{"formula": "Zr₄PdN₂", "sg": "Cmcm, no. 63", "xc": "r2SCAN meta-GGA", "optical absorption per unit volume of a small spherical particle in water between 400 and 700 nm [μm²/μm³]": 18, "optical absorption per unit volume of a small spherical particle in water between 700 and 1350 nm [μm²/μm³]": 5.3}
{"formula": "C₅H₄O₃", "sg": "P2₁/c, no. 14", "xc": "HSE06 hybrid DFT", "theoretical smallest direct gap [eV]": 4.64, "theoretical Eg^SOC [eV]": 4.58}
{"formula": "Ba₃Mn₂TaO₉", "sg": "C2/m, no. 12", "xc": "r2SCAN+U", "splitting between the top valence band and the next same-spin band [eV]": 0.47}
{"formula": "Ce₄ThO₉", "sg": "I4̄, no. 82", "xc": "r2SCAN+U", "5d-projected local density of states at the Fermi level per eV per cerium atom": 0.049, "4f-projected local density of states at the Fermi level per eV per cerium atom": 4.46, "6d-projected local density of states at the Fermi level per eV per thorium atom": 0.023, "5f-projected local density of states at the Fermi level per eV per thorium atom": 0.028, "2p-projected local density of states at the Fermi level per eV per oxygen atom": 0.041}
{"formula": "Fr₂ZnF₅", "sg": "P4/mmm, no. 123", "xc": "r2SCAN shifted to the HSE06 gap", "theoretical absorption onset relative to the band gap [eV]": 0.49, "photon energy hν at the 10 per micron onset of direct absorption [eV]": 3.13, "α_dir(589 nm) [per μm]": 3.2, "ideal solar conversion efficiency of a 0.5 micron thick PV cell without phonon-assisted absorption [%]": 13.0}
{"formula": "Sc₂ZrZn₂", "sg": "Cmcm, no. 63", "xc": "r2SCAN meta-GGA", "average atomic basin volume of scandium from Bader analysis [Å^3]": 13.5, "average atomic basin volume of zirconium from Bader analysis [Å^3]": 22.4, "average atomic basin volume of zinc from Bader analysis [Å^3]": 24.0}
{"formula": "C₇H₅Cl₂O₂Re", "sg": "P2₁/m, no. 11", "xc": "r2SCAN+rVV10", "C11 [GPa]": 22.8, "C12 [GPa]": 5.0, "C13 [GPa]": 8.8, "C22 [GPa]": 26.6, "C23 [GPa]": 4.3, "C33 [GPa]": 26.5}
{"formula": "Ba2HoCu3O7", "sg": "Pmmm", "xc": "r2SCAN meta-GGA", "enthalpy of formation [eV/atom]": -2.07}
{"formula": "Sc₅Ni₄Pd", "sg": "P4/mmm, no. 123", "xc": "r2SCAN meta-GGA", "3d-projected local density of states at the Fermi level per eV per scandium atom": 0.55, "3d-projected local density of states at the Fermi level per eV per nickel atom": 0.46, "4d-projected local density of states at the Fermi level per eV per palladium atom": 0.16}
{"formula": "Zr₄ZnC₃", "sg": "P6₃/mmc, no. 194", "xc": "r2SCAN meta-GGA", "bare conduction-electron plasma energy Ep [eV]": 3.02, "smallest principal Drude plasma energy ħω_p [eV]": 1.85, "ħω of the lowest plasmon [eV]": 16.34, "αs (opaque sample) [%]": 49, "luminous transmittance T_lum for a 10 nm thin film [%]": 36, "spectral extent of optical hyperbolicity [eV]": 0.00}
{"formula": "ScMgZrZn", "sg": "P4mm", "xc": "r2SCAN meta-GGA", "Vzz at the Zn nucleus [×10²¹ V/m²]": -1.15, "Zn-site field-gradient asymmetry parameter": 0.00, "size of the Zn NMR quadrupolar coupling CQ [MHz]": 3.40, "Zn NQR frequency ν_NQR (highest line) [MHz]": 1.02}
{"formula": "ordered Rb₀.₅Na₀.₅Tl₂", "sg": "P6/mmm, no. 191", "xc": "r2SCAN meta-GGA", "per-atom electron population of the occupied Rb(4p) states": 6.0, "centre of gravity of the occupied Rb 4p states with respect to the Fermi energy [eV]": -12.79, "per-atom electron population of the occupied Tl(6s) states": 1.4, "centre of gravity of the occupied Tl 6s states with respect to the Fermi energy [eV]": -6.54, "per-atom electron population of the occupied Tl(6p) states": 1.9, "centre of gravity of the occupied Tl 6p states with respect to the Fermi energy [eV]": -2.45}
{"formula": "CaVO₂", "sg": "R3̄m, no. 166", "xc": "r2SCAN+U", "size of the V NMR quadrupolar coupling CQ [MHz]": 1.13, "V NQR frequency ν_NQR (highest line) [MHz]": 0.241, "Vzz at the O nucleus [×10²¹ V/m²]": -0.75, "O-site field-gradient asymmetry parameter": 0.20, "size of the O NMR quadrupolar coupling CQ [MHz]": 0.466, "O NQR frequency ν_NQR (highest line) [MHz]": 0.139}
{"formula": "Nd₂O₂S", "sg": "P3̄m1, no. 164", "expt.": "optical gap = 4.28 eV (at an unstated temperature)", "xc": "HSE06 hybrid DFT", "remark": "4f levels left out", "theoretical bandgap energy [eV]": 3.93}
{"formula": "Zr2SbSe2", "sg": "R-3m", "xc": "r2SCAN+rVV10", "intraband plasma frequency [eV]": 2.80, "vF,rms [×10⁵ m/s]": 3.82, "λ × ρ0 [×10⁻¹⁶ Ω m²]": 25.2, "lowest free-carrier plasma energy [eV]": 0.95, "maximum Drude plasma frequency [eV]": 3.36, "resistivity scaling figure of merit ρλ for the best axis [×10⁻¹⁶ Ω m²]": 17.6}
{"formula": "ScMgCu₄Zn₂", "sg": "P4/mmm, no. 123", "xc": "r2SCAN meta-GGA", "real part ε1 of the complex permittivity for 633 nm light": -10, "imaginary part of the relative permittivity at 633 nm": 11}
{"formula": "TeO₃", "sg": "C2/m, no. 12", "xc": "r2SCAN+rVV10", "C44 [GPa]": 11.2, "C55 [GPa]": 14.8, "C66 [GPa]": 53.4, "C15 [GPa]": 0.6, "C25 [GPa]": -2.8, "C35 [GPa]": -0.2}
{"formula": "KLiUTe3", "sg": "Cmcm", "xc": "r2SCAN+rVV10", "n-type DOS effective mass [m_0]": 6.1, "conduction band effective density of states Nc at 300 K [cm⁻³]": 3.8e+20, "ΔE to next CB (same spin) [eV]": 0.00, "effective mass (holes) [m_0]": 1.6, "hole DOS effective mass [m_0]": 1.5, "300 K effective density of valence-band states NV [cm⁻³]": 4.5e+19}
{"formula": "CsBaPSe4", "sg": "P21/m", "xc": "r2SCAN+rVV10", "Vzz at the Cs nucleus [×10²¹ V/m²]": -6.52, "Cs-site field-gradient asymmetry parameter": 0.46, "size of the Cs NMR quadrupolar coupling CQ [MHz]": 0.540, "Cs NQR frequency ν_NQR (highest line) [MHz]": 0.113, "Vzz at the Ba nucleus [×10²¹ V/m²]": -6.33, "Ba-site field-gradient asymmetry parameter": 0.37}
{"formula": "Na₂Fe₂OSe₂", "sg": "I4/mmm, no. 139", "xc": "r2SCAN shifted to the HSE06 gap", "index of refraction at 589 nm for light polarized perpendicular to the c-axis": 2.41, "real part of the refractive index for E ∥ c at 589 nm": 2.26}
{"formula": "Ca2ErUO6", "sg": "R3", "xc": "r2SCAN+U shifted to the HSE06 gap", "index of refraction at 589 nm for light polarized perpendicular to the c-axis": 1.97, "real part of the refractive index for E ∥ c at 589 nm": 1.95}
{"formula": "Co₂Ni₃Pt₂", "sg": "C2/m, no. 12", "xc": "r2SCAN meta-GGA", "intraband plasma frequency [eV]": 5.19, "vF,rms [×10⁵ m/s]": 4.19, "λ × ρ0 [×10⁻¹⁶ Ω m²]": 10.0, "lowest free-carrier plasma energy [eV]": 4.93, "maximum Drude plasma frequency [eV]": 5.53, "resistivity scaling figure of merit ρλ for the best axis [×10⁻¹⁶ Ω m²]": 8.82}
{"formula": "SrCuScTeS₂", "sg": "Cmcm, no. 63", "xc": "r2SCAN meta-GGA", "CBM effective mass [m_0]": 0.93}
{"formula": "Rb₂K₂RhO₄", "sg": "C2/m, no. 12", "xc": "HSE06 hybrid DFT", "theoretical smallest direct gap [eV]": 2.58}